Simulation summary

When Y₇LuC₃N (R3m, rhombohedral) is calculated with r²SCAN, the mean atomic volume is 22.2 Å³ per atom.
We ran GGA-PBEsol on Ag₂CdSiS₃Te (Cm, monoclinic) and found that its mean atomic volume is 23.4 Å³ per atom.
When Ca₂RuH₆ (Fm-3m, cubic) is calculated with HSE, the mean atomic volume is 10.3 Å³ per atom.
We ran HSE on Ba₆MgPbO₂ (Fm-3m, cubic) and found that its mean atomic volume is 34.0 Å³ per atom.
We ran PET-OMat-S (machine-learned potential) on AlB₂N₂P (I-4m2, tetragonal) and found that its mean atomic volume is 9.5 Å³ per atom.
We ran r²SCAN on ZrNb3C3 (R3m) and found that its mean atomic volume is 13.0 Å³ per atom.
When ordered CsZn₀.₇₅Cd₀.₂₅As (I-42m, tetragonal) is calculated with PET-OMAD-S (machine-learned potential), the mean atomic volume is 28.3 Å³ per atom.
When Mg2YAu (Cmcm) is calculated with GGA-PBEsol, the mean atomic volume is 22.3 Å³ per atom.
We ran BEEF-vdW on ordered PbSnSe₁.₅Te₀.₅ (Pmm2, orthorhombic) and found that its mean atomic volume is 31.7 Å³ per atom.
When MoWOsTe4 (P-1) is calculated with r²SCAN, the mean atomic volume is 26.0 Å³ per atom.
We ran PET-OMat-S (machine-learned potential) on CoIn₂Te₄ (C2, monoclinic) and found that its mean atomic volume is 34.4 Å³ per atom.
We ran r²SCAN on ordered Cu₂Zn₀.₅Cd₀.₅GeSSe₃ (Cm, monoclinic) and found that its mean atomic volume is 21.6 Å³ per atom.
When Ba₂TiSnO₆ (Fm-3m, cubic) is calculated with r²SCAN, the mean atomic volume is 13.4 Å³ per atom.
When Al₄GaN₃As₂ (P1, triclinic) is calculated with PET-MAD-S 1.6 (machine-learned potential), the mean atomic volume is 14.5 Å³ per atom.
We ran PET-OMat-S (machine-learned potential) on ZnMoN2 (P63mc) and found that its mean atomic volume is 10.7 Å³ per atom.
When AlTaO4 (C2/m) is measured, the volume is 11.73 Å³/atom (diffraction). When AlTaO₄ (P2/c, monoclinic) is calculated with MACE-MPA-0 (machine-learned potential), the mean atomic volume is 10.4 Å³ per atom.